Calculated properties

Within PET-OMat-S (machine-learned potential), cubic intermetallic MnRhPtZn (F-43m) is found to have a polycrystalline longitudinal elastic wave velocity vl of 4.707 km s⁻¹, an isotropic aggregate VS of 2.438 km s⁻¹ and a ΘD (elastic) of 335.5 K.
hexagonal intermetallic Ru3Ir (P6_3/mmc) was studied in MS2, where its D(E) averaged from about 0.2 eV below to about 0.2 eV above EF equals 0.843 states/eV per atom.
Within DD-r2SCANH, Cd2ZnTe3 (Imm2) is found to have a theoretical band gap of 1.95 eV.
monoclinic rubidium potassium thallium bromide (RbK2TlBr4) (P2/m) (+3.6% biaxial strain in the (001) plane, other dimensions held) was studied in r²SCAN, where its theoretical band gap equals 4.20 eV.
tetragonal Zn2GaPN4 (I-4) was studied in PBEsol+U, where its theoretical direct gap Eg,dir equals 3.474 eV.
Within r²SCAN, tetragonal intermetallic Ta2W2Ag (I4/mmm) is found to have a volume of 17.1 Å^3/atom.
rhombohedral CdAlAsS (R3m) was studied in rSCAN (remark: doubtful: it includes the strain energy of another functional's geometry), where its formation energy equals -0.77 eV per atom.
hexagonal intermetallic VCrIr3Ni3 (P-6m2) was studied in PBEsol (remark: doubtful: two programs disagree under PBEsol), where its net magnetic moment μ equals 0.14 μB/atom.
Within PET-MAD-S 1.6 (machine-learned potential), orthorhombic BaAu2GeSe4 (I222) is found to have a volume of 28.0 Å^3/atom.
Within r²SCAN, Ta3N5 (Cmcm) is found to have a lowest optical phonon frequency at Γ (imaginary shown as negative) of 87.30 1/cm, an average κL at 300 K of 13.83 W m-1 K-1 and an isotropic average of the lattice thermal conductivity tensor at 300 K in the absence of isotopic disorder of 13.83 W m-1 K-1.
tetragonal hafnium titanium niobium nitride (HfTi4NbN6) (P4/mmm) was studied in HSE06, where its D(E) averaged from about 0.4 eV below to about 0.4 eV above EF equals 0.339 states/eV per atom.
ZrSe (P4/nmm) was studied in GFN1-xTB (tight binding) (remark: doubtful: it relaxed to a cell whose proportions differ from the given one's by over 8%), where its volume equals 22.3 Å^3/atom.
Within PBEsol, orthorhombic scandium aluminum oxide (Sc3AlO) (Cmmm) (remark: without LO-TO splitting) is found to have a highest Γ-point phonon frequency of 511 1/cm.
Within r2SCAN+SOC, tetragonal intermetallic Mg2LaZn2 (I4/mmm) is found to have a formation energy of -0.26 eV per atom.
Within PBEsol, Nb2Fe3Co (R-3m) is found to have a lowest optical phonon frequency at Γ (imaginary shown as negative) of 83.53 1/cm.
Cu3AsSe3S (R3m) (at 4 GPa) was studied in HSE06, where its theoretical band gap equals 0.00 eV.
Within r²SCAN, NaInSe2 (P-3m1) (-1% biaxial strain in the (0001) plane) is found to have a static dielectric constant of 14.6.
Within PBEsol, rhombohedral magnesium mercury zinc telluride (MgHg5ZnTe7) (R3m) is found to have a Voigt–Reuss–Hill shear modulus of 14.14 GPa, an E_VRH of 38.11 GPa, a single-crystal elastic constant C11 of 64.53 GPa, a single-crystal elastic constant C12 of 32.35 GPa, a single-crystal elastic constant C13 of 27.99 GPa and a single-crystal elastic constant C33 of 69.15 GPa.
Within BLYP, infinite-layer CaCuO2 is found to have a lowest optical phonon frequency at Γ (imaginary shown as negative) of -50.07 1/cm.
Within r2SCAN+rVV10, monoclinic WSeTe (Cm) is found to have a theoretical band gap of 0.79 eV.
Within r²SCAN, SrSn2S3 (C2/m) is found to have a max. Γ phonon freq. (computed cell) of 246.6 1/cm.
BaIr2Sn2 (I4/mmm) was studied in r²SCAN, where its a-axis length equals 4.472 angstrom, its lattice parameter c equals 12.03 angstrom, its volumetric mass density equals 10.48 g/cm³ and its mean nearest-neighbour (NN) spacing equals 2.809 angstrom.
Within MACE-MPA-0 (machine-learned potential), tetragonal niobium molybdenum nitride (NbMoN) (P4/nmm) is found to have a lowest optical phonon frequency at Γ (imaginary shown as negative) of 93.76 1/cm.
Within PET-MAD-S 1.6 (machine-learned potential), rock-salt TiN (Fm-3m) is found to have a volume of 9.5 Å^3/atom. Measurements on TiN (Fm-3m) find a volume of 9.51 Å³/atom (diffraction).
Within PBEsol+DMFT, tetragonal nickel silver tin antimonide (Ni2Ag2SnSb) (P4mm) is found to have a largest screened d-shell local moment in the paramagnetic phase of 0.076 Bohr magnetons, a highest instantaneous on-site magnetic moment of the d electrons of 0.958 Bohr magnetons and a ratio of the quasiparticle effective mass to the band mass of 1.263.
Within AM05, tetragonal intermetallic Ti2Au (I4/mmm) is found to have a formation energy of -0.36 eV per atom.
trigonal Ti3Ru3C2N4 (P3m1) was studied in HSE06, where its theoretical band gap equals 0.00 eV.
rhombohedral BiFeB2O6 (R-3) (on the lattice of YFeB2O6) was studied in HSE06, where its lowest optical phonon frequency at Γ (imaginary shown as negative) equals 118.6 1/cm.
tetragonal intermetallic Mg3Sc4Zr (P4/mmm) was studied in PET-OMat-S (machine-learned potential), where its Voigt–Reuss–Hill shear modulus equals 27.71 GPa, its E_VRH equals 70.46 GPa, its single-crystal elastic constant C11 equals 92.18 GPa, its single-crystal elastic constant C12 equals 17.14 GPa, its single-crystal elastic constant C13 equals 43.89 GPa and its single-crystal elastic constant C33 equals 68.54 GPa.
orthorhombic InAlPAs (Pmm2) (+1% biaxial strain in the (001) plane) was studied in r²SCAN, where its longest P–neighbour distance in the first coordination sphere equals 2.561 angstrom and its strain component in the direction normal to (001) equals -1.052 %.
Within HSE06, orthorhombic intermetallic NbW2Mo3 (Amm2) is found to have a theoretical band gap of 0.00 eV.
tetragonal barium lanthanum oxide (BaLa2O2) (I4/mmm) was studied in PBEsol (remark: without LO-TO splitting), where its highest Γ-point phonon frequency equals 367 1/cm.